DFT results

Crystal & Space group & Case & experiment & Method & Remark & Result \\
\hline
LaAu₂AgAl₂ & P-3m1 & - & - & DFT-LDA & - & N(E) within ~0.2 eV of EF 0.513 states/eV per atom \\
Sr₃MnFeO₇ & I4mm & substitutional fluorine on the oxygen site (F_O) (next to 1 Fe and 1 Mn), 1 of 28 replaced & - & DFT (r2SCAN) & doubtful & DOS spin polarization near EF 45.69 %; cell spin magnetic moment 28.38 Bohr magnetons \\
V₂Rh₃ & Immm & (0 0 1) slab, film thickness 6.9 Å & - & PET-MAD-S 1.6 (machine-learned potential) & - & E_surf 2.2 J/m² \\
KAu₂AsSe₄ & I222 & - & - & DFT (r2SCAN) & doubtful: two programs disagree under PBEsol & V/N 29 Å³/atom \\
Mg₃Cd₃Se₄Te₂ & P3m1 & substitutional bismuth on the selenium site (Bi_Se) (site 1 of 4), 1 of 16 replaced & - & r2SCAN+D3(BJ) & doubtful: the moment doesn't fit the electron count, so bands are partly filled on this k-mesh & theoretical largest Eg near the Fermi energy 0.704 eV; theoretical electronic gap between occupied and empty levels 0.000 eV \\
YRh₂Sn & P6₃/mmc & (10-10) slab, film thickness 3.8 Å & - & DFT (r2SCAN) & - & N(E) within ~0.2 eV of EF 0.751 states/eV per atom \\
delafossite CuGaO2 & R-3m & Zr substituting for Cu, 25% Zr & undoped CuGaO2 (R-3m): band gap 2.55 eV (powder, optical absorption) & DFT (r2SCAN) & doubtful: the moment doesn't fit the electron count, so bands are partly filled on this k-mesh & theoretical largest Eg near the Fermi energy 0.470 eV; theoretical electronic gap between occupied and empty levels 0.000 eV \\
Zr₃SSe₃Te₂ & P3m1 & substitutional phosphorus on the tellurium site (P_Te) (site 1 of 2), 1 of 8 replaced & - & r2SCAN+SOC & doubtful: it includes the strain energy of another functional's geometry & substitution energy 1.0 eV \\
V₂Ru & P-3m1 & (11-20) slab, film thickness 10.3 Å & - & r2SCAN+D3(BJ) & - & WF 4.5 eV \\
Hf6HgPb2 & P-62m & - & - & DFT (PBEsol) & - & N(E) within ~0.4 eV of EF 0.739 states/eV per atom \\
Sn₄BiTe₅ & I4/m & (1 1 0) slab, film thickness 21.1 Å & - & DFT (r2SCAN) & - & WF 3.8 eV \\
TiS & P6₃/mmc & - & - & DFT (PBEsol) & - & N(E) within ~0.4 eV of EF 0.564 states/eV per atom \\
Sc₄RhPd₂Ag & R-3m & - & - & DFT (PBEsol) & - & C33 182.5 GPa; C44 42.28 GPa; VRH Poisson's ratio 0.340; longitudinal sound speed in the polycrystalline material 4.986 km/s; transverse acoustic velocity vT in polycrystalline form 2.456 km/s; Debye temperature ΘD from the average sound velocity 315.7 K \\
Hf₅IrNi₂ & Fmmm & - & - & DFT (PBEsol) & - & N(E) within ~0.4 eV of EF 1.001 states/eV per atom \\
Co₃NiCu₃ & I4mm & (1 0 0) slab, film thickness 3.7 Å & - & DFT (PBEsol) & - & N(E) within ~0.2 eV of EF 1.140 states/eV per atom; DOS spin polarization near EF -71.29 %; highest spin moment of any atom 1.906 Bohr magnetons \\
ZnSe & R3m & (11-20) slab, film thickness 6.0 Å & ZnSe (F-43m): band gap 2.7 eV (p-type) & DFT (r2SCAN) & - & theoretical direct gap Eg,dir 2.736 eV \\